Calculated properties

When C15 MgCu2 is calculated with PET-OMat-S (machine-learned potential), the formation enthalpy is -0.14 eV per atom. Experiment gives it a formation enthalpy of -33.55 kJ/mol (calorimetry).
When ordered AgMg2GaSe1.5S2.5 (P1, #1) is calculated with mBJ, the hole effective mass (harmonic mean over directions) is 1.528 m₀.
When fluorine replacing oxygen (F_O) (site 2 of 3) in ordered Ba0.5Sr0.5HfO3 (Imm2, #44) (16.7% F) is calculated with mBJ (remark: doubtful), the net spin magnetization integrated over the cell is 0.219 μ_B and the largest single-site spin moment (m_max) is 0.087 μ_B.
When the (11-20) face of PbSnSSe (R3m, #160) (12.8 Å film) is calculated with GGA-PBE, the E_surf is 0.20 J/m^2.
We ran MEAM (force field) on the (001) surface of Pd2Ni3 (Immm) (6.8 Å film) and found that its E_surf is 1.82 J/m^2.
When a neutral missing silicon atom (v_Si) in ordered Si0.5Ge0.5 (Cmc21, #36) (under +2.4% of biaxial strain in the (10-10) plane, 32-atom cell, Ge-rich) is calculated with GGA-PBEsol, the ΔE_f is 2.77 eV.
We ran GGA-PBEsol on indium aluminum carbide (InAl3C3) (P-6m2, #187) and found that its DOS near E_F (about ±0.4 eV) is 0.261 states/eV per atom.
When zinc replacing lithium (Zn_Li) (site 2 of 2) in Li3PSe4 (I-42m, #121) (1 in 12) is calculated with PBE+U, the calculated largest spacing between adjacent energy levels near the Fermi level is 1.648 eV and the calculated ε(lowest unoccupied) − ε(highest occupied) is 0.000 eV.
We ran rev-vdW-DF2 on a 2D sheet of MoSeTe (P63mc, #186) (1 layer) (remark: doubtful) and found that its ionisation energy is 4.96 eV.
We ran r²SCAN on a sheet of SiC (P-6m2) (1 layer) and found that its CBM depth below vacuum is 2.27 eV. In experiments on SiC (6H, P63mc), the electron affinity is 3.45 eV.
We ran r²SCAN on α-quartz GeO2 (P3221) and found that its atomic volume is 13.6 Å3/atom. Measurements on GeO2 (P3221) find a volume of 13.54 Å³/atom (298 K, diffraction).
We ran SevenNet-0+D3(BJ) (machine-learned potential) on Sn substituting for Mo (site 2 of 2) in WMoTe2SSe (P1) (1 in 4) and found that its substitution energy is 1.49 eV.